Simulation summary

4H-SiC
functional: DFT-PBEsol
atomic volume: 10.3 A^3/atom
experimental value: SiC (24-layer polytype, R3m): volume 10.37 Å³/atom (diffraction)